r2SCAN predicts that molybdenum diarsenide (MoAs2) (P-6m2) has a volume of 19 A^3/atom. When MoAs2 (C2) is measured, the volume is 16.77 Å³/atom (diffraction).
LC-ωPBE gives ordered Ge0.125Si0.875 (Cm) (-1.6% biaxial strain in the (001) plane) (remark: without LO-TO splitting) a maximum zone-center phonon frequency (no LO-TO splitting) of 576 1/cm.